Q: What does LDA give for a 2D slab of PbTiTe₃?
A: The DOS near E_F (about ±0.2 eV) is 0.543 states/eV per atom.

Task: estimate the r²SCAN result for Sn2Si4C5Ge [P3m1] (+1.2% biaxial strain in the (10-10) plane).
Answer: DOS near E_F (about ±0.4 eV) 0.116 states/eV per atom, strain energy per atom 4.256 meV/atom and half-trace of the in-plane stress tensor (compression negative) 4.184 GPa

Q: What does PBEsol give for ordered Hf₀.₂₅Ti₀.₇₅O₂ [P4̄2m]?
A: The computed energy band gap is 2.45 eV.

Task: estimate the r²SCAN result for ThAu [Cmcm] (on the lattice of ThRh).
Answer: bulk modulus 141 GPa

Task: estimate the HSE06@PBE result for a sheet of W3Se5S (+2% biaxial strain in its plane) (remark: doubtful).
Answer: ionization energy 5.31 eV

Q: What does PBEsol give for CoNi₂Si₆ [P3̄m1] (+2.4% uniaxial strain along [0001], other dimensions held) (remark: doubtful)?
A: The strain energy per atom is 6.924 meV/atom.

Q: What does PBE+U give for SrGdFe2O5 [Pmc21]?
A: The volume is 13.4 Å3/atom.

Task: estimate the MACE-MPA-0 (machine-learned potential) result for MnFe₂Co₄Ni₅ [Pmmm] (+2.4% uniaxial strain along [001]).
Answer: volume 11.3 Å3/atom

Q: What does PBEsol give for BiIn₂GaO₆ [R3]?
A: The computed energy band gap is 1.94 eV.

Task: estimate the LDA result for Fe₂MnPt₃Ni₂ [Cmmm] (remark: doubtful: it includes the strain energy of another functional's geometry).
Answer: enthalpy of formation -0.08 eV per atom

Q: What does SevenNet-l3i5 (machine-learned potential) give for HgS (mercury sulfide) [P6₃mc] (+1% uniaxial strain along [11-20])?
A: The volume is 27.2 Å3/atom.
Measurements on unstrained HgS (F-43m) find a volume of 25.05 Å³/atom (diffraction).

Task: estimate the LDA result for SnO [Pmn21] (+2.4% biaxial strain in the (010) plane, other dimensions held) (remark: without LO-TO splitting).
Answer: highest Γ-point phonon frequency 480 cm-1

Task: estimate the PBE result for ordered In₀.₇₅Al₀.₂₅N [R3m] (+0.8% biaxial strain in the (0001) plane).
Answer: lattice parameter a 3.480 angstrom, c-axis lattice parameter 33.98 angstrom, density 5.974 g/cm3, ⟨d_NN⟩ 2.078 angstrom, minimum first-shell coordination distance d_min of Al 1.877 angstrom and longest Al–neighbour distance in the first coordination sphere 2.076 angstrom

Task: estimate the PBEsol result for SnSrTi₂O₆ [Amm2] (remark: doubtful).
Answer: hole conductivity effective mass (directional harmonic mean) 1.501 mₑ

Task: estimate the EAM (force field) result for B2 CoFe [Pm-3m] (at 1.5 GPa) (remark: without LO-TO splitting).
Answer: highest Γ-point phonon frequency 293 cm-1

Task: estimate the r²SCAN result for CuAl3 [R-3m].
Answer: computed energy band gap 0.00 eV